hybrid DFT (HSE06) run on PbSnO3 in P-31c finished: computed least direct gap = 4.23 eV [observed: PbSnO3 (Fd-3m): band gap = 2.8 eV (powder, UV-vis diffuse reflectance)]
r2SCAN+U run on Mn4O5 in P2_1/m finished: volume = 11.4 Å³ per atom
the learned potential PET-OMATPES, at its own relaxed structure and not DFT's run on Ba2Mn2NiSb4 in P4mm finished: volume in a learned potential, at its own relaxed structure = 27.68 Å³ per atom, formation energy in a learned potential, at its own relaxed structures = -0.729 eV per atom, energy above rivals in a learned potential, at its own relaxed structures = 62 meV per atom
r2SCAN+rVV10 run on CaIrReO6 in P21 finished: volume = 11.9 Å³ per atom
r2SCAN+rVV10 run on Cr3S2Cl2 in P-1 finished: largest atomic moment = 3.33 μB, magnetisation = 0.00 T, lead of parallel spins over the best other order = -48.6 meV per magnetic atom
G₀W₀@r2SCAN run on Cs2AuBi in Cmcm, start: r²SCAN finished: least direct gap by G0W0 from r2SCAN = 1.82 eV, excess of the least direct gap over the band gap by G0W0 from r2SCAN = 0.00 eV
r2SCAN+U+rVV10 fit to orders run on VF4 in Fdd2, transition: Néel finished: mean-field Néel temperature by the fit to orders = 29 K, Curie-Weiss temperature by the fit to orders = 5 K
DFT (PBE) run on cubic BN finished: shear modulus = 381 GPa, Young's modulus = 852 GPa [observed: shear modulus = 405 GPa (cubic, polycrystal, 298 K, binderless sintered, grain size 2-12 um), Young's modulus = 850 GPa (cubic, polycrystal, bulk, 100 nm indent depth, nanoindentation)]
DFT (r2SCAN) run on Li2CaPb in Fm-3m finished: formation energy = -0.52 eV per atom
DD-RSH-CAM with spin-orbit coupling run on chalcopyrite ZnGeP2 in I-42d finished: computed excess of the least direct gap over the band gap by DD-RSH-CAM = 0.12 eV
diffusion Monte Carlo on cohesion (with LDA's fixed nodes) run on Cs2LiScBr6 in R-3m finished: cohesive energy by diffusion Monte Carlo = 3.60 eV per atom
HSEsol run on SnGe2Se6 in Fdd2 finished: formation energy = -0.33 eV per atom
diffusion Monte Carlo on cohesion (with LDA's fixed nodes) run on Be2PN3 in Cmc21 finished: cohesive energy by diffusion Monte Carlo = 5.27 eV per atom
hybrid DFT (HSE06) run on ZnIn2S4 in P2_1 finished: computed least direct gap = 2.47 eV [observed: ZnIn2S4 (hexagonal, P63mc): band gap = 2.4 eV (powder, UV-vis diffuse reflectance)]
hybrid DFT (HSE06) run on CsBrF4 in I4/mcm finished: computed band gap = 5.43 eV
r2SCAN+U run on zircon-type GdCrO4 finished: net magnetic moment = 1.33 μB per atom [observed: saturation moment per atom = 1.312 μB (powder, 4 K, SQUID magnetometry at 9 T)]
DFT (r2SCAN) run on ScIn7 in P4/mmm finished: formation energy = -0.15 eV per atom
r2SCAN+U with spin-orbit coupling run on CrF3 in Fddd finished: canting angle = 0.26 °, weak moment per magnetic atom = 0.013 μB
DFT (r2SCAN) run on RbKSrWO5 in P4/nmm finished: density = 5.18 g/cm³, energy above competing phases = 42 meV/atom, cohesive energy = 5.31 eV/atom
DFT (PBEsol) run on monoclinic Dy2O3 finished: density = 9.20 g/cm³ [observed: Dy2O3 (Ia-3): density = 8300 kg/m³]
r2SCANh run on Ca2Sb in I4/mmm finished: computed least direct gap = 0.67 eV, density = 3.54 g/cm³ [observed: Ca2Sb (I4mm): density = 3.65 g/cm³ (single crystal)]
r2SCAN+rVV10 run on Sb2S3 in Ama2 finished: net magnetic moment = 0.00 μB per atom
r2SCAN+rVV10 run on MgVO3 in R-3 finished: volume = 9.9 Å³ per atom [observed: MgVO3 (Cmmm): volume = 13.88 Å³/atom (diffraction)]
DFT (r2SCAN) run on Hf2InN in P6_3/mmc finished: volume = 16.7 Å³ per atom
r2SCAN+rVV10 run on NiC6Bi2 in R-3m finished: volume = 15.8 Å³ per atom
DFT (PBE) run on Li2BeF4 in Fd-3m finished: formation energy = -3.06 eV per atom [observed: Li2BeF4 (R-3): formation enthalpy = -2255.2 kJ/mol, or -3.3391 eV/atom]
DFT (r2SCAN) run on Fe4N3 in R-3m finished: net magnetic moment = 0.00 μB per atom
DFT (PBE) run on Eu2MgAg in Amm2 finished: formation energy = -0.17 eV per atom
DFT (r2SCAN) run on Li2Sr2BN3 in P-6m2 finished: density = 3.01 g/cm³, energy above competing phases = 141 meV/atom, cohesive energy = 4.25 eV/atom
r2SCAN+rVV10 run on Cu3PSeS3 in Pmn21 finished: density = 4.66 g/cm³, energy above competing phases = 9 meV/atom, cohesive energy = 3.81 eV/atom
r2SCAN+rVV10 run on K2Sr5O6 in R-3m finished: density = 4.21 g/cm³, cohesive energy = 4.78 eV/atom
DFT (r2SCAN) run on RaPr2W2O10 in Ccce finished: shear modulus = 39 GPa, Young's modulus = 103 GPa